* calcite-type gallium orthoborate, biaxial ε∥ = +3%, (0001) plane: HSE06@PBE calculated bandgap 5.38 eV
* InGa2BN4 (P3m1): DFT-LDA calculated bandgap 0.86 eV
* α-trisilicon tetranitride: HSE06@PBE calculated bandgap 6.17 eV; vs experiment: optical gap = 5.6 eV (powder, diffuse reflectance edge)
* SnMoS4 (Cm): r²SCAN+rVV10 calculated bandgap 0.00 eV
* BeZn2S2Se (P3m1): r2SCAN meta-GGA calculated bandgap 2.58 eV
* ilmenite-type zinc metatitanate: HSE06 hybrid DFT calculated bandgap 4.75 eV; vs experiment: band gap = 3.1 eV
* CoNiAu2Sn4 (P2/m), biaxial ε∥ = +1%, (100) plane: DFT (PBEsol) calculated bandgap 0.00 eV
* indium monobromide (InBr) (Cmcm), -2% uniaxial strain parallel to [100]: GW (G₀W₀@PBE) calculated bandgap 1.99 eV; vs experiment: unstrained InBr (Cmcm): band gap = 2.13 eV (single crystal, 2 K, wavelength-modulated absorption)
* W2S3Se (P2/m): PBE+D3(BJ) calculated bandgap 0.80 eV
* Ga4Al2P3As3 (P3m1): DFT (PBEsol) calculated bandgap 0.74 eV
* Ni3Ag3Al2 (Pmm2), +1% biaxial strain in the (001) plane: DFT (PBEsol) calculated bandgap 0.00 eV
* Sn3S2Se (P-3m1), +5.4% shear strain between [0001] and [1-100]: DFT (PBEsol) calculated bandgap 0.00 eV
* Ge2SnN4 (Cc): DFT (PBE) calculated bandgap 0.91 eV
* Cd3Ga2SiO8 (Cm): WC calculated bandgap 0.71 eV
* Mg2SnSiO6 (R3), uniaxial ε_[0001] = +3.6%, ε⊥ = 0: DFT (PBEsol) calculated bandgap 3.13 eV
* In2AlGaO6 (R3): HSE06@PBE calculated bandgap 3.68 eV